Calculated properties

Within r²SCAN, B<sub>2</sub>CScZr (R3m, No. 160) is found to have a magnetic moment of 0.00 μB/atom. Within a learned potential, harmonic, on a structure that the potential relaxed and DFT didn't, Rb3NaSi2O6 (Pc) is found to have a MLIP-predicted lowest ω<sub>opt</sub>(Γ) (< 0 if imaginary) of -34 1/cm, a highest zone-centre mode wavenumber from an ML force field neglecting LO/TO splitting of 1101 1/cm, a lowest phonon frequency at cell-doubling wavevectors from a machine-learning potential (negative if imaginary) of -47 1/cm, a MLIP minimum phonon frequency ω<sub>min</sub> (negative if imaginary, otherwise 0) of -47 1/cm and a MLIP maximum phonon frequency of 1106 1/cm. fluorite-type BaCl<sub>2</sub> was studied in r²SCAN+rVV10, where its maximum zone-center phonon frequency without the nonanalytic correction equals 170 1/cm, its position of the strongest Raman peak between 120 and 400 cm⁻¹ equals 170 1/cm, its absolute Raman efficiency of the dominant line in the 120–400 cm⁻¹ window equals 145.1 10⁻⁹ per cm and steradian, its combined scattering efficiency of all Raman peaks from 120 to 400 cm⁻¹ (longitudinal optical phonons omitted) equals 145.1 10⁻⁹ per cm and steradian and its integrated intensity of the strongest Raman peak between 120 and 400 cm⁻¹ relative to the whole spectrum equals 100 %. Within r²SCAN+rVV10, CsCu<sub>12</sub>Se<sub>12</sub> (Fmmm, No. 69) is found to have a ρ of 5.44 g/cc, a cohesive energy of 3.53 eV per atom and a density of states at the Fermi level of 0.61 per eV per atom. CuGeYb (P6<sub>3</sub>/mmc, No. 194) was studied in BEEF-vdW, where its atomic volume equals 20.0 A^3/atom. In experiments on CuGeYb (P63mc), the volume is 18.04 Å³/atom (diffraction). Within r²SCAN, RbCu2Si (P-6m2) is found to have a ρ of 4.27 g/cc, a formation energy ΔE<sub>cp</sub> relative to the most competing phases of 41 meV atom⁻¹, a cohesive energy of 3.34 eV per atom and a density of states at the Fermi level of 0.43 per eV per atom. AcNbO<sub>4</sub> (I4<sub>1</sub>/a, No. 88) was studied in r²SCAN, where its ρ equals 6.94 g/cc, its formation energy ΔE<sub>cp</sub> relative to the most competing phases equals -105 meV atom⁻¹ and its cohesive energy equals 6.98 eV per atom. Li2MgGa2 (R-3m) was studied in r²SCAN, where its formation energy equals -0.22 eV per atom. KTa(BO3)2 (R-3) (temperature: 300) was studied in Boltzmann equation in r²SCAN, where its average lattice thermal conductivity at room temperature from the Boltzmann transport equation with r2SCAN equals 3.20 W/mK. Within r²SCAN, NaVO3 (R3c) is found to have a formation energy of -2.44 eV per atom. When NaVO3 (C2/c) is measured, the formation enthalpy is -1150 kJ/mol, or -2.38 eV/atom. Within HSE, cubic CdO<sub>2</sub> is found to have a calculated smallest direct gap of 3.20 eV. Within r²SCAN, NbO<sub>4</sub>Tl (P2/c, No. 13) is found to have a magnetic moment of 0.00 μB/atom. Within GGA-PBE, Al4SiTe4 (I-4) is found to have an atomic volume of 30.1 A^3/atom. Na2HgSn (Cmcm) was studied in r²SCAN+rVV10, where its atomic volume equals 27.7 A^3/atom. Within DD-r²SCANH with spin-orbit coupling, OSeZr (Pnma, No. 62) is found to have a calculated bandgap of 2.52 eV. CNb<sub>2</sub>Sb<sub>2</sub> (R-3m, No. 166) was studied in vdW-DF-cx, where its magnetic moment equals 0.00 μB/atom. Within Slack's formula on r²SCAN's elastic constants, PSYZn (P3m1, No. 156) is found to have a phonon thermal conductivity at room temperature (Slack model) of 13.6 W/mK. AsLiZn (P4/nmm, No. 129) was studied in r²SCAN, where its ρ equals 4.69 g/cc, its formation energy ΔE<sub>cp</sub> relative to the most competing phases equals 75 meV atom⁻¹ and its cohesive energy equals 2.52 eV per atom. In the lab, AsLiZn (zincblende, F-43m) shows a density of 4.58 g/cm³. Cu<sub>2</sub>Ge<sub>2</sub>Sr (I4/mmm, No. 139) was studied in r²SCAN, where its magnetic moment equals 0.00 μB/atom. Within r²SCAN, AsBe (Cmcm, No. 63) is found to have a formation energy of -0.19 eV per atom. Within r²SCAN+rVV10, BiInS2 (R-3m) is found to have a formation energy of -0.42 eV per atom. Within HSE, Cl<sub>3</sub>GeLi (R-3, No. 148) is found to have a calculated smallest direct gap of 4.98 eV. Within r²SCAN, Cs2Ba2SnSe (R-3m) is found to have an atomic volume of 49.1 A^3/atom. Al<sub>2</sub>BiO<sub>6</sub>Y (R3, No. 146) was studied in HSE, where its static dielectric constant equals 39.6.